Simulation summary

Q: What does r²SCAN+rVV10 give for PbHfCl$_6$ in C2/c, #15?
A: The enthalpy of formation is -1.88 eV/atom.

Task: estimate the r²SCAN result for the (010) surface plane of Fe$_8$OsBe$_6$Si$_9$ in Cmmm, #65 (without spin polarization).
Answer: E$_{vac}$ − E$_F$ 4.77 eV

Q: What does GGA-PBEsol give for the (20-21) surface plane of Zr$_2$NbC$_3$ in P6$_3$/mmc, #194 (remark: perhaps lowered by a distortion)?
A: The E$_{surf}$ is 2.69 J/m2.

Task: estimate the GGA-PBEsol result for zirconium carbosulfide MAX phase.
Answer: modulus of elasticity in shear 123 GPa and Young's modulus (Y) 301 GPa

Q: What does r²SCAN give for the (001) surface plane of CsSbO$_3$ in C2/m, #12?
A: The ionization potential is 3.87 eV.

Q: What does r²SCAN, at 300 K with vibrations give for CaB$_2$C$_{16}$ in Cmmm, #65?
A: The phonon-corrected volume V at 300 K from the r2SCAN meta-GGA is 11.77 A^3/atom.

Q: What does r²SCAN+rVV10 give for the (001) surface of Bi2O2ICl2 in P-1?
A: The E$_{surf}$ is 0.12 J/m2.

In the lab, MgTe (P63mc) shows a volume of 33.00 Å³/atom (diffraction).
Task: estimate the r²SCAN+rVV10 result for MgTe in Fm-3m.
Answer: V/N 26.1 A^3/atom

Task: estimate the vdW-DF-cx result for Nb$_3$Se$_2$ in I4/mmm, #139.
Answer: net spin moment 0.00 μB/atom

Q: What does r²SCAN give for Re2IrAl2 in I4/mmm?
A: The modulus of elasticity in shear is 152 GPa and the Young's modulus (Y) is 383 GPa.

Task: estimate the r²SCAN+D4 result for BiAsO$_3$ in P-1, #2.
Answer: static dielectric constant 16.7

Q: What does r²SCAN give for the (11-20) surface plane of LN-type zinc metastannate?
A: The ionization potential is 7.21 eV.

Q: What does r²SCAN give for the (111) surface plane of NiGe$_2$ (nickel digermanide) in Fm-3m, #225 (without spin polarization)?
A: The E$_{surf}$ is 0.80 J/m2.

Q: What does r²SCAN give for the (210) surface plane of Mg$_3$ZnS$_4$ in P-43m, #215?
A: The E$_{surf}$ is 0.87 J/m2.

Q: What does strained cells' stresses (r²SCAN) give for Ba3GaN3 in P63/m (temperature: 900, bands: hse06, carriers: electrons, doping: 19)?
A: The longitudinal modulus used as AMSET input is 74 GPa.

Q: What does r²SCAN give for Li$_6$Os$_8$Rh$_7$ in P-3m1, #164?
A: The ρ$_{calc}$ is 13.15 g/cm^3, the energy above the convex hull of competing phases is 30 meV/atom, the cohesive energy per atom is 5.43 eV/atom and the density of states at the Fermi level is 0.59 per eV per atom.

Q: What does r²SCAN give for MgGa2GeN4 in I-42m?
A: The V/N is 11.5 A^3/atom.

Task: estimate the r²SCAN+rVV10 result for GaHfN2 in P3m1.
Answer: ρ$_{calc}$ 9.61 g/cm^3, energy above the convex hull of competing phases 430 meV/atom, cohesive energy per atom 5.77 eV/atom and density of states at the Fermi level 0.41 per eV per atom

In the lab, MoO3 (Pnma) shows an electronic permittivity of 5.7.
Q: What does r²SCAN give for beta′-molybdenum(VI) oxide in P2$_1$/c, #14?
A: The ε$_∞$ is 5.48, the frequency of the lowest Γ-point optical mode is 40 cm⁻¹, the maximum zone-center phonon frequency with LO-TO splitting is 1028 cm⁻¹ and the mean polar phonon frequency is 76 cm⁻¹.

Task: estimate the r²SCAN, with independent particles result for NiSi$_2$ (nickel disilicide) in Fm-3m, #225.
Answer: film extinction coefficient at 193 nm 2.75, film n at 193 nm 1.95 and layer thickness d (OD = 3, λ = 193 nm) 38 nm

Task: estimate the r²SCAN result for Ba3Lu2Y2O9 in R3.
Answer: V/N 16.6 A^3/atom

Q: What does r²SCAN with spin-orbit coupling, by independent particles and with the shift to HSE06's gap, at long wavelengths give for Rb$_2$Te$_2$ in Pbam, #55 (gap: HSE06, wavelength: 589, thickness: 500)?
A: The static refractive index (independent-particle approximation with spin-orbit coupling) is 2.30 and the long-wavelength birefringence in the independent-particle approximation with spin-orbit coupling is 0.556.

In experiments on CuInS2 (chalcopyrite, I-42d), the band gap is 1.53 eV.
Q: What does HSE06 give for CuInS$_2$ (copper indium sulfide) in P3m1, #156?
A: The calculated lowest direct bandgap is 1.61 eV.

Task: estimate the r²SCAN result for SrZn$_3$Al$_2$ in P6/mmm, #191.
Answer: modulus of elasticity in shear 38 GPa and Young's modulus (Y) 96 GPa